{"compound": "WNb", "space_group": "#65", "method": "DFT-PBE", "remark": "without LO-TO splitting", "highest zone-center phonon [cm⁻¹]": 225}
{"compound": "MoSSe", "space_group": "#187", "system": "+1% uniaxial strain along [0001]", "method": "GFN1-xTB (tight binding)", "remark": "doubtful: it relaxed to a cell whose proportions differ from the given one's by over 8%", "calculated smallest direct gap [eV]": 0.556}
{"compound": "GeSiN2O", "space_group": "#4", "method": "HSE06@PBE", "calculated band gap [eV]": 5.16}
{"compound": "MnCu3KS4", "space_group": "#215", "system": "+1.5% biaxial strain in the (001) plane", "method": "DFT (LDA)", "density of states within about 0.2 eV of the Fermi level [states/eV per atom]": 0.529, "spin polarisation near the Fermi level [%]": 100, "largest spin moment on one atom [μB]": 2.876}
{"compound": "SnGe3Si8", "space_group": "#156", "system": "+1.2% biaxial strain in the (0001) plane", "method": "DFT-PBEsol", "energy relative to the unstrained cell [meV/atom]": 3.349, "mean in-plane stress, positive in tension [GPa]": 2.052}
{"compound": "InTe", "system": "two-dimensional structure, +1% uniaxial strain in its plane, at right angles to a shortest lattice vector", "method": "DFT-PBE", "electron affinity [eV]": 4.12}
{"compound": "defect chalcopyrite Ga2ZnS4", "space_group": "#82", "system": "-0.5% uniaxial strain along [100]", "method": "DFT-r2SCAN", "hole mass (harmonic mean over directions) [m_e]": 0.489, "energy relative to the unstrained cell [meV/atom]": 0.107, "uniaxial stress, positive in tension [GPa]": -0.247}
{"compound": "cubic CsPbF3", "space_group": "Pm-3m", "method": "DFT-PBE", "calculated smallest direct gap [eV]": 2.882}
{"compound": "NiTi7Si8", "space_group": "#6", "system": "-2.4% biaxial strain in the (001) plane", "method": "SevenNet-l3i5 (machine-learned potential)", "volume [Å³ per atom]": 14.2}
{"compound": "MoRu3", "space_group": "P63/mmc", "system": "+1.5% biaxial strain in the (0001) plane", "method": "DFT-PBE", "density of states within about 0.2 eV of the Fermi level [states/eV per atom]": 0.999, "energy relative to the unstrained cell [meV/atom]": 11.54, "mean in-plane stress, positive in tension [GPa]": 8.105}
{"compound": "KLaHf2O6", "space_group": "Amm2", "method": "HSE06@PBE", "calculated smallest direct gap [eV]": 5.878}
{"compound": "VSeTe", "system": "two-dimensional structure", "method": "HSE03", "remark": "doubtful: this k-mesh is coarse for a metal", "work function [eV]": 4.98}
{"compound": "NbTiSiGe", "space_group": "#47", "method": "r²SCAN+rVV10", "density of states within about 0.2 eV of the Fermi level [states/eV per atom]": 0.461}
{"compound": "PbSrHfSnO6", "space_group": "P4/mmm", "method": "DFT-PBEsol", "hole mass (harmonic mean over directions) [m_e]": 1.458}
{"compound": "In2TeSe", "space_group": "#160", "method": "MACE-MPA-0+D3(BJ) (machine-learned potential)", "shear modulus (Hill average) [GPa]": 11.76, "Young's modulus (Hill average) [GPa]": 30.44, "elastic constant C11 [GPa]": 51.26, "elastic constant C12 [GPa]": 18.42, "elastic constant C13 [GPa]": 12.08, "elastic constant C33 [GPa]": 38.25}
{"compound": "Pb2BiVO6", "space_group": "P4/mmm", "system": "at 3 GPa", "method": "DFT-PBEsol", "remark": "not the ground state", "lattice constant a [Å]": 4.124, "lattice constant c [Å]": 8.057, "density [g/cm³]": 9.336, "mean distance to the nearest neighbour [Å]": 2.105, "shortest distance from V to its first shell of neighbours [Å]": 1.789, "longest distance from V to its first shell of neighbours [Å]": 1.789}
{"compound": "CuAu-ordered Ga2AsP", "space_group": "P-4m2", "system": "-4.5% biaxial strain in the (001) plane", "method": "PBE+D3(BJ)", "calculated band gap [eV]": 0.80, "measured": "unstrained Ga2AsP (alloy, F-43m): band gap 2.0 eV (300 K)"}
{"compound": "MnPO3", "system": "two-dimensional structure", "method": "DFT-HSE06", "remark": "not the ground state", "magnetic moment [μB per atom]": 1.00}
{"compound": "ZrSrO3", "space_group": "#63", "system": "-0.75% biaxial strain in the (001) plane", "method": "CHGNet 0.3.0 (machine-learned potential)", "volume [Å³ per atom]": 14.3, "measured": "unstrained ZrSrO3 (Pnma): volume 13.79 Å³/atom (diffraction)"}
{"compound": "Nb2Hf3Ti2C7", "space_group": "#44", "system": "+1.5% biaxial strain in the (001) plane, other dimensions held", "method": "DFT-PBEsol", "density of states within about 0.4 eV of the Fermi level [states/eV per atom]": 0.250, "energy relative to the unstrained cell [meV/atom]": 10.19, "mean in-plane stress, positive in tension [GPa]": 9.562}
{"compound": "Nb2Se5", "space_group": "I4/mmm", "system": "at 1 GPa", "method": "DFT-PBE", "calculated band gap [eV]": 0.00}
{"compound": "perovskite MnRbF3", "method": "DFT-PBEsol", "electron effective mass [electron masses]": 0.47}
{"compound": "1T-PtSe2", "space_group": "#164", "system": "at 2 GPa", "method": "DFT (LDA)", "density of states within about 0.2 eV of the Fermi level [states/eV per atom]": 0.250}
{"compound": "MgSn2O3", "space_group": "#129", "method": "LAK", "calculated smallest direct gap [eV]": 2.082}